DFT results

crystal & symmetry & system & lab value & functional & remark & result \\
\hline
LiScNbCoCu$_2$Al$_3$ & Pm, monoclinic & - & - & HSE06 & - & calculated band-gap energy 0.00 eV \\
ordered W$_{1.5}$Mo$_{1.5}$Pt & P$\bar{4}$m2, tetragonal & - & - & HSE06 & - & calculated band-gap energy 0.00 eV \\
TaAg & P4/mmm & - & - & SCAN & doubtful: it includes the strain energy of another functional's geometry & ΔE$_f$ 0.37 eV/atom \\
V$_3$GaC & Cmcm, orthorhombic & under 6 GPa & - & rSCAN & - & DOS within ~0.2 eV of E$_F$ 0.555 states/eV per atom \\
SrO4 & C2/c & - & - & r2SCAN & - & 589 nm reflectivity 87.54 %; refractive index at 589 nm 0.042; extinction coefficient k at 589 nm 0.498; refractive index at 193 nm 1.585; extinction coefficient k at 193 nm 0.277 \\
ZnAlSbSe & R3m & - & - & MACE-MPA-0 (machine-learned potential) & - & ΔE$_f$ -0.41 eV/atom \\
VCo$_4$Ga$_3$ & Cmcm, orthorhombic & under 10 GPa & - & PBEsol & - & net spin moment 0.25 μB per atom \\
UPd₂Si₂ & I4/mmm & - & volume = 17.67 Å³/atom (diffraction) & r2SCAN & - & mean atomic volume 17.2 Å³ per atom \\
Y$_3$Co$_3$Ge & Cmcm, orthorhombic & - & - & MACE-MPA-0 (machine-learned potential) & - & min. optical phonon freq. at Γ (imag. as negative) 56.85 cm-1 \\
Fe$_2$Te$_3$ & R$\bar{3}$, rhombohedral & - & - & PBEsol & - & DOS within ~0.2 eV of E$_F$ 0.915 states/eV per atom; spin polarization around the Fermi energy -14.96 %; highest spin moment of any atom 2.131 μ_B \\
CaPt$_2$GaSi & P4/nmm, tetragonal & - & - & MACE-MPA-0 (machine-learned potential) & - & bulk modulus 98 GPa \\
AgCu2Sn4 & C2/m & - & - & HISS & - & mean atomic volume 21.1 Å³ per atom \\
Rb$_2$LaSbTe$_3$S & Pm, monoclinic & - & - & rVV10 & - & mean atomic volume 37.6 Å³ per atom \\
La3CuSnSe7 & P63 & +2% biaxial strain in the (0001) plane, other dimensions held & - & r2SCAN & - & E$_{strained}$ − E$_{unstrained}$ 7.643 meV/atom; average of the two in-plane principal stresses (tension taken as positive) 2.273 GPa \\
Ta11Cr & Cmmm & +1.6% biaxial strain in the (100) plane & - & AM05 & - & DOS within ~0.4 eV of E$_F$ 1.259 states/eV per atom \\
MnFe2Co4Ni2 & P3m1 & on the lattice of MnFe2Co4Pd2 & - & PBEsol & doubtful & mean nearest-neighbour distance 2.511 Å; average distance from the Ni site to its 12 nearest neighbors 2.548 Å \\
NaSbTe$_2$ & R3m, rhombohedral & - & - & rMGGAC & doubtful & electron band mass 0.21 m_e \\
CaLa$_2$ZrO$_6$ & R3, rhombohedral & - & - & PBEsol & - & mean atomic volume 14.8 Å³ per atom \\
Hf4TaC5 & I4/m & - & - & AM05 & doubtful: it includes the strain energy of another functional's geometry & ΔE$_f$ -0.96 eV/atom \\
AgCrP$_2$S$_6$ & P2/c, monoclinic & uniaxially strained by -2.4% along [001] & unstrained AgCrP2S6 (P2/c): optical gap = 1.32 eV (300 K, absorption onset from transmission and reflection) & HSE06 & not the ground state; doubtful: the step to a band edge, which was taken from another method's bands, may not hold here & calculated band-gap energy 2.18 eV \\
FeB4 & Pnnm & +2% uniaxial strain along [010] & unstrained FeB4 (Pnnm): volume = 7.28 Å³/atom (diffraction) & PBEsol & - & mean atomic volume 7.1 Å³ per atom \\
AgZn5 & Cmmm & - & - & N12 & - & calculated band-gap energy 0.00 eV \\
RbUO3Cl & P21/m & +3% uniaxial strain along [100] & - & PBEsol & - & E$_{strained}$ − E$_{unstrained}$ 2.385 meV/atom; uniaxial normal stress (compression negative) 1.193 GPa \\
ordered AlAs$_{0.8}$P$_{0.2}$ & I$\bar{4}$, tetragonal & - & - & r2SCAN & - & elastic stiffness constant C$_{13}$ 58.19 GPa; elastic stiffness constant C$_{33}$ 121.5 GPa; elastic stiffness constant C$_{44}$ 60.24 GPa; Hill-averaged Poisson ratio 0.255; theoretical Vickers hardness (H$_v$, empirical model) 7.026 GPa; aggregate compressional wave velocity V$_P$ 6.393 km/s \\